Calculated properties

beta-GaN by DFT-PBE => shear modulus (VRH average) 101.2 GPa, VRH-averaged elastic modulus E 253.5 GPa, elastic stiffness constant C$_{11}$ 251.6 GPa, elastic stiffness constant C$_{12}$ 130.8 GPa, elastic stiffness constant C$_{44}$ 142.9 GPa [measured: C11 285 GPa (4.7 K, picosecond acoustics); GaN (F-43m): Young's modulus 293 GPa (film, Berkovich nanoindentation), C12 149 GPa (film, 515 nm, 295 K, surface Brillouin scattering), C44 157.7 GPa (film, 515 nm, 295 K, surface Brillouin scattering); GaN (P63mc): shear modulus 120 GPa (isotropic average)]
Zr6TiGeO16 [C2] by rigid-ion Morse (force field) => shear modulus (VRH average) 111.1 GPa, VRH-averaged elastic modulus E 286.2 GPa, VRH Poisson's ratio 0.288, polycrystalline longitudinal sound velocity 8.146 km s⁻¹, S-wave velocity of the polycrystalline material 4.447 km s⁻¹, Debye temperature from elastic constants 656.6 K
VLi$_4$O$_4$ [I$\bar{4}$] by PET-OMat-S (machine-learned potential) => shear modulus (VRH average) 20.52 GPa, VRH-averaged elastic modulus E 54.86 GPa, elastic stiffness constant C$_{11}$ 72.08 GPa, elastic stiffness constant C$_{12}$ 39.95 GPa, elastic stiffness constant C$_{13}$ 49.69 GPa, elastic stiffness constant C$_{33}$ 88.64 GPa
Mg5Se4Te [I-4m2] by PET-OMat-S (machine-learned potential) => shear modulus (VRH average) 14.47 GPa, VRH-averaged elastic modulus E 38.93 GPa, elastic stiffness constant C$_{11}$ 65.68 GPa, elastic stiffness constant C$_{12}$ 24.30 GPa, elastic stiffness constant C$_{13}$ 36.01 GPa, elastic stiffness constant C$_{33}$ 52.79 GPa
Hg$_3$MgS$_2$Te$_2$ [P3m1] by PBE+D3(BJ) (remark: doubtful) => shear modulus (VRH average) 9.53 GPa, VRH-averaged elastic modulus E 26.87 GPa, elastic stiffness constant C$_{11}$ 61.69 GPa, elastic stiffness constant C$_{12}$ 48.96 GPa, elastic stiffness constant C$_{13}$ 36.42 GPa, elastic stiffness constant C$_{33}$ 76.65 GPa
CdCl2-type NiCl$_2$ [R$\bar{3}$m] by rVV10 => shear modulus (VRH average) 16.30 GPa, VRH-averaged elastic modulus E 41.88 GPa, elastic stiffness constant C$_{11}$ 96.00 GPa, elastic stiffness constant C$_{12}$ 29.30 GPa, elastic stiffness constant C$_{13}$ 12.40 GPa, elastic stiffness constant C$_{33}$ 34.51 GPa
NiCoMn$_2$ [Pmmm] by PET-OMat-S (machine-learned potential) (remark: not the ground state) => shear modulus (VRH average) 117.6 GPa, VRH-averaged elastic modulus E 288.0 GPa, VRH Poisson's ratio 0.225, polycrystalline longitudinal sound velocity 6.101 km s⁻¹, S-wave velocity of the polycrystalline material 3.634 km s⁻¹, Debye temperature from elastic constants 545.1 K
Al4PAs3 [Pmm2] by DFT-r2SCAN => shear modulus (VRH average) 46.93 GPa, VRH-averaged elastic modulus E 117.8 GPa, VRH Poisson's ratio 0.255, theoretical Vickers hardness (H$_v$, empirical model) 7.087 GPa, polycrystalline longitudinal sound velocity 6.483 km s⁻¹
Ni$_5$Ca [P6/mmm] by CHGNet 0.3.0 (machine-learned potential) => shear modulus (VRH average) 56.45 GPa, VRH-averaged elastic modulus E 148.6 GPa, elastic stiffness constant C$_{11}$ 191.4 GPa, elastic stiffness constant C$_{12}$ 87.83 GPa, elastic stiffness constant C$_{13}$ 103.2 GPa, elastic stiffness constant C$_{33}$ 256.0 GPa
wurtzite AlSb by BLYP => shear modulus (VRH average) 28.67 GPa, VRH-averaged elastic modulus E 70.11 GPa, elastic stiffness constant C$_{11}$ 84.30 GPa, elastic stiffness constant C$_{12}$ 25.21 GPa, elastic stiffness constant C$_{13}$ 16.03 GPa [measured: AlSb (F-43m): shear modulus 33 GPa (polycrystal, 298 K); AlSb (zincblende, F-43m): Young's modulus 79.4 GPa (isotropic polycrystal average)]
SnZrS$_4$ [P2/m] by rVV10 => shear modulus (VRH average) 19.28 GPa, VRH-averaged elastic modulus E 49.23 GPa, VRH Poisson's ratio 0.277
fcc Co by CHGNet 0.3.0 (machine-learned potential) => shear modulus (VRH average) 45.79 GPa, VRH-averaged elastic modulus E 122.0 GPa, elastic stiffness constant C$_{11}$ 146.1 GPa, elastic stiffness constant C$_{12}$ 108.3 GPa, elastic stiffness constant C$_{44}$ 81.51 GPa, VRH Poisson's ratio 0.332 [measured: Young's modulus 199.7 GPa (β (fcc), 298 K), C11 225 GPa (298 K), C12 160 GPa (298 K), C44 92 GPa (298 K), Poisson's ratio 0.337 (β (fcc), 298 K); Co (P63/mmc): shear modulus 76.5 GPa]